First-principles data

compound; space group; case; functional; remark; result; measured
orthorhombic iron ditelluride; -; -1% axial strain in the [010] direction; PET-OMat-S (machine-learned potential); -; lowest optical phonon at the zone centre (negative if imaginary) 98.71 cm⁻¹; -
PbAl7; P4/mmm; -; optB86b-vdW; doubtful; density of states within about 0.2 eV of the Fermi level 0.417 states/eV per atom; -
Li4NbO4; I4/m; -; DFT (PBE); -; energy of formation -2.14 eV/atom; -
YNi2Si2; I4/mmm; at 8 GPa; r2SCAN meta-GGA; -; density of states within about 0.2 eV of the Fermi level 0.561 states/eV per atom; -
Cu4ScGa3O8; P-3m1; -; SevenNet-l3i5 (machine-learned potential); -; volume 11.8 Å³/atom; -
BiRuO3; R3c; -; DFT (PBEsol); -; volume 11.8 Å³/atom; -
PtSSe; C2/m; -; DFT-LDA; -; volume 18.2 Å³/atom; -
GaAlAsSb; R3m; -; PBE+D4; -; bulk modulus 59 GPa; -
Fe2PtNi; Cmmm; -1% axial strain in the [001] direction; DFT-LDA; -; "density of states within about 0.2 eV of the Fermi level 0.706 states/eV per atom; mean Fermi velocity 3.833 10⁵ m/s; spin polarisation near the Fermi level -36.76 %; largest spin moment on one atom 2.658 μB"; -
NaScTi2O6; P4/mmm; -; DFT (PBEsol); doubtful; hole mass (harmonic mean over directions) 1.139 m_e; -
D022 TiAl3; I4/mmm; -; rSCAN; -; theoretical band gap 0.00 eV; TiAl3 (phase not stated): band gap 0 eV (metallic, no gap)
CoMo; Pm-3m; -; AM05; -; "density of states within about 0.2 eV of the Fermi level 1.792 states/eV per atom; spin polarisation near the Fermi level -30.77 %; largest spin moment on one atom 1.394 μB"; -
W2Se3O; -; ultrathin sheet; DFT (PBEsol); doubtful; electron affinity 3.26 eV; -
BaPbZr2O6; Amm2; -; PBE0@PBE; -; theoretical band gap 5.87 eV; -
B2 IrGa; -; -; PW91; without LO-TO splitting; top optical phonon 169 cm-1; -
ordered In0.5Ga0.5Bi; P3m1; -; PET-OMAD-S (machine-learned potential); -; energy of formation 0.07 eV/atom; -
Mn2ReCSn; P4/mmm; -; MACE-MPA-0 (machine-learned potential); -; lowest optical phonon at the zone centre (negative if imaginary) 49.94 cm⁻¹; -
CsKF2; R-3m; at 2 GPa; r2SCAN meta-GGA; -; theoretical smallest direct gap 6.684 eV; -
Mg2Al5; I4/mmm; -; DFT (PBEsol); -; volume 17.7 Å³/atom; -
Sn4SSeTe2; Pm; -; GW (G0W0 from PBE); -; theoretical smallest direct gap 1.177 eV; -
In3Ga3Al2N8; Cm; -; PBE0+D3(BJ)-ATM; -; theoretical band gap 2.53 eV; -
InSbSeTe2; -; ultrathin sheet, biaxial in-plane strain ε = +6%; WC; -; mean electron mass 0.15 m_e; -
IrSn2; Fm-3m; -; PW91; -; "density of states within about 0.2 eV of the Fermi level 0.466 states/eV per atom; mean Fermi velocity 7.198 10⁵ m/s"; -
CuZn; R-3m; -; DFT (PBEsol); -; volume 12.4 Å³/atom; CuZn (Pm-3m): volume 12.77 Å³/atom (diffraction)